Ni2CaSi (space group No. 59)
functional: DFT (PBEsol)
formation energy per atom: -0.57 eV per atom

Al4MgY (space group No. 216)
functional: MACE-MPA-0 (machine-learned potential)
formation energy per atom: -0.25 eV per atom

anti-K2NiF4-type Sr4Sb2O
functional: DFT (PBEsol)
formation energy per atom: -1.62 eV per atom

Al5PdY (space group No. 123)
functional: vdW-DF-cx
remark: doubtful: it includes the strain energy of another functional's geometry
formation energy per atom: -0.52 eV per atom

Mg2HgBeSe4 (space group No. 160)
functional: DFT (PBEsol)
formation energy per atom: -0.78 eV per atom

Co3NbS4 (space group No. 215)
functional: r2SCAN meta-GGA
remark: not the ground state
formation energy per atom: -0.61 eV per atom

Ga2LaMg (space group No. 123)
functional: HSE06 hybrid DFT
formation energy per atom: -0.45 eV per atom

LuCuS2 (space group No. 166)
functional: DFT-LDA
remark: doubtful: it includes the strain energy of another functional's geometry
formation energy per atom: -1.32 eV per atom

ZrSiSb2 (space group No. 38)
functional: r2SCAN meta-GGA
formation energy per atom: -0.42 eV per atom

Sn2ZnCoO6 (space group No. 146)
functional: DFT (PBEsol)
formation energy per atom: -1.39 eV per atom

Cu4Pd3Zn (space group No. 229)
functional: r2SCAN meta-GGA
formation energy per atom: -0.16 eV per atom

Ba5Sb2OS (space group No. 123)
functional: HSE06 hybrid DFT
formation energy per atom: -1.76 eV per atom

Ga2In3N5 (space group No. 160)
functional: r2SCAN meta-GGA
formation energy per atom: -0.23 eV per atom

Rb4Sr4AsPBi2 (space group I4mm)
functional: HSE06 hybrid DFT
formation energy per atom: -0.79 eV per atom

WTa2CN2 (space group No. 38)
functional: DFT (PBEsol)
formation energy per atom: -0.94 eV per atom

Mo2W4NbTa (space group No. 115)
functional: HSE06 hybrid DFT
remark: doubtful: it includes the strain energy of another functional's geometry
formation energy per atom: -0.10 eV per atom

MgWO4 (space group P21/c)
functional: HSE06 hybrid DFT
remark: doubtful: two programs disagree under PBEsol
formation energy per atom: -2.43 eV per atom
measured: MgWO4 (P2/c): formation enthalpy = -1517 kJ/mol (298 K, Kubaschewski's thermochemical tables)

GaIrGe (space group No. 216)
functional: HSE06 hybrid DFT
formation energy per atom: -0.36 eV per atom

Ta2AlScO8 (space group No. 44)
functional: r2SCAN meta-GGA
formation energy per atom: -3.29 eV per atom

Cu2PdCa (space group No. 160)
functional: PET-OMat-S (machine-learned potential)
formation energy per atom: -0.28 eV per atom

AgPdSrK (space group No. 38)
functional: r2SCAN meta-GGA
formation energy per atom: -0.18 eV per atom

OsTaLiSi (space group No. 216)
functional: r2SCAN meta-GGA
formation energy per atom: -0.54 eV per atom

InSb (space group I4/m)
functional: HSE06 hybrid DFT
formation energy per atom: 0.05 eV per atom
measured: InSb (zincblende, F-43m): formation enthalpy = -30.5 kJ/mol (300 K)

GaPtMo6 (space group No. 200)
functional: OFR2
formation energy per atom: -0.15 eV per atom

K6OTe2 (space group No. 225)
functional: LAK
formation energy per atom: -1.18 eV per atom

Al4YIn (space group No. 164)
functional: HSE06 hybrid DFT
remark: doubtful: it includes the strain energy of another functional's geometry
formation energy per atom: -0.24 eV per atom

Na2Rb3I5 (space group No. 71)
functional: r²SCAN+D3(BJ)-ATM
formation energy per atom: -1.79 eV per atom

Ta2PtAl3 (space group R-3m)
functional: mBEEF
formation energy per atom: -0.67 eV per atom

InMgAgS3 (space group No. 8)
functional: DFT (PBEsol)
formation energy per atom: -0.75 eV per atom

Mo2TaHfC4 (space group No. 65)
functional: MS0
formation energy per atom: -0.21 eV per atom

Al3InTi2 (space group No. 65)
functional: TPSS
remark: doubtful: it includes the strain energy of another functional's geometry
formation energy per atom: -0.32 eV per atom

NaScS2 (space group R-3m)
functional: r2SCAN meta-GGA
formation energy per atom: -2.03 eV per atom